crystal	space group	case	theory	volume [Å³/atom]	measured
Hf<sub>2</sub>Au	I4/mmm	(001)-plane biaxial strain: +2.4%	PET-OMAD-S (machine-learned potential)	20.0	unstrained Hf2Au (I4/mmm): volume = 20.19 Å³/atom (diffraction)
NaLi<sub>3</sub>O<sub>2</sub>	Pn-3m	-	PBE	10.2	-